{"formula": "CsMgH3", "sg": "R-3m, no. 166", "measured": "a = 6.252, c = 22.382 Å (X-ray and neutron powder diffraction at ambient conditions)", "xc": "r2SCAN", "cell parameter a [Å]": 6.228, "c lattice constant [Å]": 22.22}
{"formula": "RaFAt", "sg": "P4/nmm, no. 129", "xc": "HISS", "calculated band gap Eg [eV]": 4.4}
{"formula": "HgZn2SSe2", "sg": "P1, no. 1", "xc": "r2SCAN+SOC", "V/N [Å³ per atom]": 23}
{"formula": "ordered SrGa1.5Al2.5", "sg": "C222, no. 21", "xc": "PBEsol", "density of electronic states g(E) within roughly 0.4 eV on either side of the Fermi level [states/eV per atom]": 0.277}
{"formula": "SrCu3O4", "sg": "Cmmm, no. 65", "xc": "PBEsol", "cell parameter a [Å]": 5.434, "lattice parameter b [Å]": 10.88, "c lattice constant [Å]": 3.559}
{"formula": "Ca2RuIr3Si4", "sg": "P-4m2", "xc": "PBEsol", "density of electronic states g(E) within roughly 0.4 eV on either side of the Fermi level [states/eV per atom]": 0.459}
{"formula": "BaTiV2O8 (10-10) surface", "sg": "P-3m1, no. 164", "case": "4.8 Å thick", "xc": "PBEsol", "calculated minimum direct band gap [eV]": 0.293}
{"formula": "BeCd2SeTe2", "sg": "I-4m2, no. 119", "case": "substitutional Al on the Be site (Al_Be), substitution level 1/5", "xc": "HSE06", "calculated largest spacing between adjacent energy levels near the Fermi level [eV]": 1.616, "calculated energy gap between occupied and unoccupied states [eV]": 0.000}
{"formula": "Ti4Mo (100) surface", "sg": "P2_1/m, no. 11", "case": "8.9 Å thick", "xc": "r2SCAN+SOC", "remark": "doubtful: it includes the strain energy of another functional's geometry", "specific surface energy [J/m^2]": 2.2}
{"formula": "ZrPtSSe3", "sg": "Cm, no. 8", "case": "ultrathin sheet, 1L", "xc": "r2SCAN+D3(BJ)", "E_form [eV per atom]": -0.9}
{"formula": "Ru5Rh7", "sg": "P2/m", "case": "Ni substituting for Rh (next to 5 Rh and 7 Ru), 1 in 14", "xc": "HSE06", "density of electronic states g(E) within roughly 0.4 eV on either side of the Fermi level [states/eV per atom]": 0.739}
{"formula": "HfZrBiSb (11-20) surface", "sg": "P-3m1, no. 164", "case": "10.3 Å thick", "xc": "LDA", "calculated band gap Eg [eV]": 0.0}
{"formula": "Tl2HSBr", "sg": "P21/m", "case": "(100) surface, 12.0 Å film", "xc": "r2SCAN", "specific surface energy [J/m^2]": 0.1}
{"formula": "Co3AuSn2 (10-10) surface", "sg": "P-3m1, no. 164", "case": "11.2 Å thick", "xc": "LDA", "density of electronic states g(E) within roughly 0.2 eV on either side of the Fermi level [states/eV per atom]": 1.197, "DOS spin polarization near EF [%]": -47.92, "largest single-site spin moment (m_max) [Bohr magnetons]": 1.380}
{"formula": "germanium (Ge)", "sg": "P4_2/mnm, no. 136", "case": "(101)-oriented surface, hydrogen-terminated film, 9.7 Å thick", "xc": "PBEsol", "VBM depth below vacuum [eV]": 5.0}
{"formula": "Sc2GaAlN4", "sg": "P2/m, no. 10", "case": "substitutional Sn on the Al site (Sn_Al), substitution level 1/4", "xc": "r2SCAN", "cell parameter a [Å]": 5.305, "lattice parameter b [Å]": 3.091, "c lattice constant [Å]": 5.360, "avg. dopant–NN distance (6 neighbors) [Å]": 2.177, "relative variation of the volume per atom [%]": 2.324}
{"formula": "TiW4 (110) surface", "sg": "I4/m, no. 87", "case": "10.0 Å thick", "xc": "MS-PBEl", "remark": "doubtful: it includes the strain energy of another functional's geometry", "specific surface energy [J/m^2]": 4.0}
{"formula": "Cs2Ni3S4 (110) surface", "sg": "Fmmm, no. 69", "case": "7.6 Å thick", "xc": "r2SCAN", "average nearest-neighbor distance ⟨dNN⟩ [Å]": 2.455, "distance between the top and bottom atomic planes of the slab [Å]": 6.458, "closest atom–atom distance [Å]": 2.076}
{"formula": "Ba2Cu2HfS5", "sg": "C2/m", "xc": "PBEsol", "remark": "doubtful: the gap is so narrow that the bands may be crossed or inverted", "calculated minimum direct band gap [eV]": 0.359}
{"formula": "Sc4CrCuC4", "sg": "Cm, no. 8", "xc": "r2SCAN", "E_form [eV per atom]": -0.4}
{"formula": "Sn3GeSi2N8", "sg": "R3m, no. 160", "xc": "LDA", "calculated largest spacing between adjacent energy levels near the Fermi level [eV]": 1.145, "calculated energy gap between occupied and unoccupied states [eV]": 1.145}
{"formula": "Mo3Ge4Si2", "sg": "C2/m, no. 12", "case": "neutral Ge vacancy defect (v_Ge) (next to 3 Ge, 5 Mo and 2 Si), 27-atom supercell", "xc": "HISS", "density of electronic states g(E) within roughly 0.4 eV on either side of the Fermi level [states/eV per atom]": 0.321}
{"formula": "WSb2S", "sg": "C2/m", "case": "(110) surface, 9.4 Å film", "xc": "r2SCAN", "average nearest-neighbor distance ⟨dNN⟩ [Å]": 2.544, "distance between the top and bottom atomic planes of the slab [Å]": 8.946, "closest atom–atom distance [Å]": 2.245}
{"formula": "Mg2Zn3S4Se", "sg": "Cm, no. 8", "case": "neutral Zn vacancy defect (v_Zn) (next to 4 S), 30-atom supercell", "xc": "r2SCAN", "average nearest-neighbor outward relaxation at the defect site [Å]": 0.047, "greatest distance moved by any host atom [Å]": 0.088}